Computed values

hafnium zirconium oxide HfZrO4 [Pmmn] | DFT (PBEsol) | volume 11 Å³ per atom
orthorhombic ZnSb [Pbca], at 6 GPa | DFT-LDA | volume 21 Å³ per atom [experiment: ZnSb (Pbca) at ambient pressure: volume = 24.41 Å³/atom (diffraction)]
Ga2TeSe [P63mc], +3% biaxial strain in the (0001) plane, other dimensions held | PBE+D3(BJ) | energy relative to the unstrained cell 13.26 meV/atom | mean in-plane stress, positive in tension 2.565 GPa
hafnium tantalum molybdenum carbide HfTa2Mo3C6 [Pm], sheared by +1.8% between the [001] and [010] axes | DFT (PBEsol) | density of states within about 0.4 eV of the Fermi level 0.399 states/eV per atom | energy relative to the unstrained cell 2.185 meV/atom | shear stress 3.546 GPa
scandium lead vanadium oxide ScPb2VO6 [Amm2] | DFT (PBEsol) | calculated smallest direct gap 1.963 eV
vanadium tantalum carbide VTaC2 [P2/m] | MACE-MPA-0 (machine-learned potential) (remark: without LO-TO splitting) | top optical phonon 723 cm⁻¹
SnSi3C2Ge2 [Cmm2] | r2SCAN meta-GGA | volume 16 Å³ per atom
S [P3221] | PET-OMat-S (machine-learned potential) | lowest optical phonon at the zone centre (negative if imaginary) 25.62 cm⁻¹
intermetallic CrFePt3Ni3 [P-4m2] | DFT (PBEsol) | density of states within about 0.2 eV of the Fermi level 1.176 states/eV per atom | spin polarisation near the Fermi level 20.59 % | largest spin moment on one atom 3.055 μB
trigonal Te [P3121], -1% (0001) biaxial strain | DFT (PBEsol) (remark: without LO-TO splitting) | top optical phonon 125 cm⁻¹ [experiment: unstrained Te (crystalline tellurium, P3121): highest zone-centre phonon = 142 cm⁻¹ (Raman scattering)]
calcium indium silicide CaIn2Si2 [P4mm] | PBE+D3 | energy of formation 0.1 eV per atom
lithium chromium manganese oxide Li2CrMnO4 [C2/c] | r2SCAN meta-GGA | net moment 0.0 μB per atom
lithium strontium tantalum telluride Li2SrTa2Te7 [I4/mmm] | DFT (PBEsol) (remark: doubtful: it includes the strain energy of another functional's geometry) | energy of formation -0.4 eV per atom
SrCa3Zn2N4 [Amm2], +1.5% biaxial strain in the (001) plane | LAK | calculated smallest direct gap 1.330 eV
HgO [P3221], +1.5% biaxial strain in the (0001) plane, other dimensions held | MACE-MPA-0+D3(BJ) (machine-learned potential) (remark: without LO-TO splitting) | top optical phonon 559 cm⁻¹
vacancy-ordered double perovskite Rb2SeBr6 [Fm-3m] | DFT (PBE) | calculated band gap 1.8 eV
GeSi2O6 [C222], at p = 12 GPa | r2SCAN meta-GGA | calculated smallest direct gap 5.426 eV
ZnWO4 [C2/c] | DFT-LDA | volume 11 Å³ per atom [experiment: ZnWO4 (P2/c): volume = 11.03 Å³/atom (diffraction)]
SnSi3C4 [P-43m] | DFT (PBEsol) (remark: without LO-TO splitting) | top optical phonon 782 cm⁻¹
MoWS4, sheet, +6% biaxial strain in its plane | DFT-LDA | electron affinity 5.1 eV
monoclinic ZnP2 | DFT (PBE) | mean electron mass 0.27 electron masses
potassium yttrium fluoride KYF4 [R-3m], sheared by +3% between the [0001] and [1-100] axes | SevenNet-0 (machine-learned potential) | energy relative to the unstrained cell 1.137 meV/atom | shear stress 0.725 GPa
CuCd3Zn2O6 [P3m1] | DFT (PBE) | density 5.982 g/cm³ | mean distance to the nearest neighbour 2.061 Å | lattice constant a 3.446 Å | lattice constant c 33.88 Å | mean distance from the Cu site to its 4 nearest neighbours 2.024 Å
gamma-InSe [R3m] | DFT-LDA (remark: doubtful: it includes the strain energy of another functional's geometry) | energy relative to the P63/mmc structure -2.02 meV/atom
SnSiGe2O8 [P2/m], sheared by +1.12% between the [001] and [010] axes | DFT (PBE) | lowest optical phonon at the zone centre (negative if imaginary) 140.5 cm⁻¹
aluminum niobium oxide AlNbO4 [P-4m2], at p = 10 GPa | DFT (PBE) (remark: without LO-TO splitting) | top optical phonon 754 cm⁻¹
rubidium magnesium indium phosphide RbMgInP2 [P-4m2] | PET-MAD-S 1.6 (machine-learned potential) | bulk modulus 29 GPa
intermetallic Re3Ir5 [Pmm2] | DFT (PBE) | density of states within about 0.2 eV of the Fermi level 0.706 states/eV per atom
DyCrO3 [Pnma] | PBE+U | volume 11 Å³ per atom [experiment: volume = 10.97 Å³/atom (diffraction)]
magnesium cadmium zinc sulfide MgCdZnS3 [P3m1] | DFT (PBE) | density 3.581 g/cm³ | mean distance to the nearest neighbour 2.429 Å | lattice constant a 4.018 Å | lattice constant c 19.79 Å | mean distance from the S site to its 4 nearest neighbours 2.467 Å
intermetallic Fe2PtPd [Pmmm], lattice parameters set to Fe2PtNi values | BLYP | net moment 1.6 μB per atom
barium strontium indium oxide BaSrIn2O5 [Cc], ε_[100] = +1%, uniaxial | HSE06@PBE | calculated smallest direct gap 2.189 eV